Simulation summary

With HSE06, we obtain for the (100) surface of SrAg5Se4 (Immm) (6.3 Å film) a calculated band gap of 0.00 eV. Calculations on a neutral oxygen interstitial (O_i) in tetragonal WGeSi (No. 107) (relative to the pure elements, supercell of 36 atoms) with LDA (remark: doubtful: it includes the strain energy of another functional's geometry) yield a formation energy of 0.40 eV. With PBEsol, we obtain for a neutral Te-on-Cd antisite (site 3 of 7) in Cd7ZnSeTe7 (R3m) (48-atom cell, from the pure elements) a formation energy of 2.20 eV. Calculations on Fe substituting for Ga (site 2 of 3) in InGa5PAs5 (P2) (1 in 10) with r²SCAN+rVV10 yield a net spin moment of the cell of 4.991 μB and a largest spin moment on one atom of 3.610 μB. Calculations on monoclinic RbCsO2Cl(010) surface (No. 8) (9.7 Å thick layer) with HSE06 yield an ionization energy of 4.40 eV. With PBEsol, we obtain for the (100) surface of BaSrRhO3 (C2/m) (13.0 Å film) a work function of 2.21 eV. Calculations on the (010) surface of Y2NiGe (P21/m) (4.1 Å film) with PET-OMat-S (machine-learned potential) yield a surface energy of 1.17 J/m2. Calculations on orthorhombic Cu2Ni3Co(100) surface (No. 31) (3.7 Å thick layer) with PBEsol (remark: doubtful) yield a spin polarisation near the Fermi level of -66.12 %. With r²SCAN, we obtain for gallium at the silicon position (GaSi) (site 6 of 6) in orthorhombic Si3C4 (No. 44) (with 16.7% gallium) a lattice constant a of 2.923 Å, a lattice constant b of 3.019 Å, a lattice constant c of 31.80 Å, a mean distance from the doped site to its 4 nearest neighbours of 2.000 Å and a change in volume per atom of 2.175 %. With PBEsol+DMFT, we obtain for hexagonal Al2Cu3Ti (No. 194) a largest lasting moment of a d shell in the paramagnet of 0.260 μB and a largest instantaneous moment of a d shell of 1.695 μB. Calculations on orthorhombic ZnPb3STeSe2 (No. 38) with HSE06 (remark: doubtful: it relaxed to a cell whose proportions differ from the given one's by over 8%) yield a formation energy of -0.50 eV/atom. With PET-OMAD-S+D3(BJ) (machine-learned potential), we obtain for monoclinic InSb3STe5 (No. 8) a bulk modulus of 49 GPa. With AM05, we obtain for a neutral O vacancy in PbHfO3 (R3m) (35-atom cell, from the pure elements) (remark: doubtful: it includes the strain energy of another functional's geometry) a formation energy of 5.16 eV. With r²SCAN-L, we obtain for hexagonal GaZr2 (No. 194) (remark: doubtful: it includes the strain energy of another functional's geometry) a formation energy of -0.45 eV/atom. Experimentally, GaZr2 (I4/mcm) has a formation enthalpy of -0.553 eV per atom (give or take 0.022, by direct synthesis calorimetry). With r²SCAN, we obtain for orthorhombic Ni5Rh3 (No. 65) (remark: doubtful) a volume of 12.0 Å³/atom. Calculations on triclinic ScK3H4F2 (No. 2) with r²SCAN+rVV10 yield a volume of 17.5 Å³/atom. Calculations on Hf substituting for V in V6WSi (Pm-3) (1 in 24) with PBEsol yield a density of states within about 0.4 eV of the Fermi level of 0.968 states/eV per atom. With LDA, we obtain for ZrNi5Si (P4/mmm) a density of states within about 0.4 eV of the Fermi level of 0.343 states/eV per atom. With r²SCAN, we obtain for tetragonal In2AgAsTe2 (No. 119) a volume of 32.1 Å³/atom. With HSE06, we obtain for a neutral germanium-on-niobium antisite defect (GeNb) in half-Heusler IrNbGe (No. 216) (relative to the pure elements, supercell of 24 atoms) (remark: doubtful: it includes the strain energy of another functional's geometry) a formation energy of 2.54 eV. With r²SCAN+rVV10, we obtain for iodine at the sulfur position (IS) (site 2 of 3) in triclinic Re2S3Te (No. 2) (substituted fraction x = 1/18) a calculated widest gap near the Fermi level of 0.569 eV and a calculated gap between filled and empty levels of 0.315 eV. Calculations on monoclinic Sn2Zn3MgSO7 (No. 8) (small pair separation) with r²SCAN (remark: doubtful: the cells may differ in a second way, such as a distortion that only some of them made, so their differences needn't come from the stated change) yield a calculated widest gap near the Fermi level of 1.660 eV and a calculated gap between filled and empty levels of 1.660 eV. Calculations on Ti2Ta2AlC3 (P3m1) with PBEsol+DMFT yield a largest lasting moment of a d shell in the paramagnet of 0.123 μB and a largest instantaneous moment of a d shell of 1.559 μB. With r²SCAN, we obtain for the neutral hafnium vacancy (VHf) (site 1 of 3) in a sheet of ZrHf3S2Se6 (supercell of 36 atoms) (remark: doubtful: the cell, or its vacuum, may be too small for this result) a mean outward shift of the defect site's first shell of neighbours of 0.246 Å and a largest shift of a host atom of 0.969 Å.